Calculated properties

| Formula | Space group | System | Theory | Result | lab value |
|---|---|---|---|---|---|
| NZP-type RbTi₂P₃O₁₂ | - | - | PBEsol, at 300 K with vibrations, on the crystal relaxed again in that | volume 13.3 Å^3/atom | volume = 12.97 Å³/atom (295 K, diffraction) |
| 211 MAX phase AlNb₂C | - | - | BEEF-vdW | enthalpy of formation -0.53 eV atom⁻¹ | - |
| YBCO-124 (Ba2YCu4O8) | - | - | HSE06+D3 | spin moment per Cu atom 0.68 μB | - |
| barium tantalum selenide Ba₃Ta₂Se₉ | No. 14 | - | AM05 | enthalpy of formation -1.27 eV atom⁻¹ | - |
| calcite-type GaBO3 | R-3c | - | RPBE | enthalpy of formation -1.92 eV atom⁻¹ | - |
| rhodium silicide Rh₂Si | No. 62 | - | MACE-MPA-0 (a learned potential that was trained on PBE), at its own relaxed structure and not DFT's | volume 13.4 Å^3/atom | - |
| thallium chloride TlCl | No. 221 | - | PBE0 | electronic contribution to the dielectric constant 4.57 | electronic permittivity = 5 |
| Hg₂SO₄ | No. 13 | - | r2SCANh | volume 16.8 Å^3/atom | volume = 16.59 Å³/atom (295 K, diffraction) |
| W-Al compound WAl₄ | No. 8 | - | HSE | volume 15.9 Å^3/atom | - |
| B2 AlRu | No. 221 | - | vdW-DF-cx | shear modulus (isotropic average) 112 GPa; tensile modulus (isotropic) 288 GPa; ν (polycrystalline) 0.280; C11 336 GPa; C12 159 GPa; C13 159 GPa | shear modulus = 106 GPa (polycrystal, experimental column of Table 8), Young's modulus = 267 GPa, Poisson's ratio = 0.28 (polycrystal, experimental column of Table 8) |
| lead oxide Pb₂O₃ | No. 14 | - | r2SCAN+rVV10 | volume 15.3 Å^3/atom | volume = 15.28 Å³/atom (diffraction) |
| gallium tin sulfide Ga₄SnS₇ | No. 7 | - | vdW-DF2 | volume 25.8 Å^3/atom | volume = 22.91 Å³/atom (293 K, diffraction) |
| rock-salt LaS | - | - | r2SCAN+D4 | ωTO(Γ) 262 1/cm | - |
| BiSbTeSe₂ | No. 160 | - | r²SCAN | cohesive energy 2.74 eV atom⁻¹ | - |
| cubic NiS₂ | - | - | BLYP | C33 110 GPa; C44 49.5 GPa; C66 49.5 GPa | - |
| ottemannite Sn₂S₃ | No. 62 | - | rev-vdW-DF2 | calculated smallest direct gap 0.56 eV | - |
| FeGe(OH)6 | P1 | - | r2SCAN+D4 | volume 7.5 Å^3/atom | - |
| alpha-ZrSi | - | - | r2SCANh | volume 17.6 Å^3/atom | volume = 17.41 Å³/atom (diffraction) |
| Cs3Sb2Br9 | P-3m1 | - | r2SCANh | enthalpy of formation -1.36 eV atom⁻¹ | - |
| potassium zinc tin selenide K₂ZnSn₂Se₆ | No. 130 | - | BEEF-vdW | calculated smallest direct gap 1.58 eV | - |
| orthorhombic PbCsBr₃ | - | structure relaxed with r2SCAN+rVV10 | DD-RSH-CAM with spin-orbit coupling | calculated bandgap energy 2.32 eV | - |
| Co2MnSn | Fm-3m | - | AM05 | volume 12.8 Å^3/atom | volume = 13.57 Å³/atom (diffraction) |
| Zr2SnC MAX phase | P63/mmc | - | r2SCAN+D4 | bulk modulus B 139 GPa | - |
| Ga₄Pb₄GeS₁₂ | No. 114 | - | r2SCANh | calculated smallest direct gap 3.37 eV | band gap = 2.35 eV (tetragonal, approximate) |
| alpha-quartz GeO₂ | - | - | rev-vdW-DF2 | volume 13.6 Å^3/atom | volume = 13.54 Å³/atom (298 K, diffraction) |
| B11 ZrAg | P4/nmm | - | BLYP | unit cell dimension a 3.554 Å; unit-cell parameter c 6.743 Å | a = 3.471, c = 6.603 Å (B11) |
| orthorhombic GeS | - | - | r2SCAN+rVV10 | volume 21.1 Å^3/atom | volume = 20.54 Å³/atom (diffraction) |
| KF | Fm-3m | - | GGA-PBEsol | enthalpy of formation -2.72 eV atom⁻¹ | formation enthalpy = -567 kJ/mol (298.15 K, National Bureau of Standards evaluated thermochemical data) |
| spinel ZnCr2S4 | Fd-3m | - | r2SCANh | spin moment per Cr atom 2.81 μB | - |
| CdCl2-type NiI₂ | - | - | GGA-PBEsol | enthalpy of formation -0.11 eV atom⁻¹ | formation enthalpy = -22.4 kcal/mol (298 K) |
| Tl₃AsSe₃ | No. 160 | structure relaxed with r2SCAN+rVV10 | QSGW | calculated smallest direct gap 1.60 eV | band gap = 1.3 eV |
| DyFeO3 | Pnma | - | PBE0 | unit cell dimension a 5.583 Å; unit cell dimension b 7.603 Å; unit-cell parameter c 5.269 Å | a = 5.596, b = 7.629, c = 5.301 Å (293 K, diffraction, on the paper's own axes) |